DFT results

When Zn3PbTe4 in P63mc is calculated with LDA (remark: doubtful: it includes the strain energy of another functional's geometry), the energy of formation is -0.13 eV/atom. We ran r²SCAN+rVV10 on orthorhombic Ga3Ni3P4Cl4 in Imm2, no. 44 (remark: doubtful: it includes the strain energy of another functional's geometry) and found that its energy of formation is -0.49 eV/atom. When tetragonal Er2GeFe2S7 in P-42_1m, no. 113 is calculated with PBE, the energy of formation is -1.19 eV/atom. We ran r²SCAN on monoclinic MgZn3Se2Te2 in Pm, no. 6 and found that its energy of formation is -0.80 eV/atom. We ran rSCAN on CsCl-type CsBr in Pm-3m and found that its energy of formation is -2.07 eV/atom. Experiment gives CsBr (Pm-3m) a formation enthalpy of -395 kJ/mol (298 K). We ran rSCAN on tetragonal Ga2Ru intermetallic in P4/mmm, no. 123 (remark: doubtful: it includes the strain energy of another functional's geometry) and found that its energy of formation is -0.35 eV/atom. As measured, Ga2Ru (Fddd) has a formation enthalpy of -123 kJ/mol (give or take 0.017, by direct synthesis calorimetry). We ran PBE on PdCoGaAl in P4mm (remark: doubtful: it includes the strain energy of another functional's geometry) and found that its energy of formation is -0.54 eV/atom. We ran PBEsol on orthorhombic tin silicide (Sn3Si7) in Imm2, no. 44 and found that its energy of formation is 0.11 eV/atom. We ran MACE-MPA-0 (machine-learned potential) on trigonal lanthanum yttrium scandium oxide (LaYSc2O6) in P-3m1, no. 164 and found that its energy of formation is -3.65 eV/atom. We ran PBE on MgZnSSe in R3m (remark: doubtful: it includes the strain energy of another functional's geometry) and found that its energy of formation is -0.86 eV/atom. We ran PET-OMAD-S (machine-learned potential) on hexagonal molybdenum diboride (MoB2) in P6_3/mmc, no. 194 and found that its energy of formation is -0.42 eV/atom. As measured, MoB2 (phase not stated) has a formation enthalpy of -23 kcal/mol, or -0.332 eV/atom (298 K). When tetragonal lanthanum chromium vanadium oxide (La2CrVO6) in P4/mmm, no. 123 is calculated with vdW-DF-cx (remark: doubtful: it includes the strain energy of another functional's geometry), the energy of formation is -3.09 eV/atom. We ran PBE+D3(BJ) on AuInNCl in R3m and found that its energy of formation is 0.27 eV/atom. When Ba2SrZrTi2O9 in Cmmm is calculated with PBE+rVV10L (remark: doubtful: it includes the strain energy of another functional's geometry), the energy of formation is -3.27 eV/atom. When tetragonal KMgBi intermetallic in P4/nmm, no. 129 is calculated with LDA, the energy of formation is -0.57 eV/atom. We ran PBE on rhombohedral NiFe intermetallic in R-3m, no. 166 and found that its energy of formation is 0.01 eV/atom.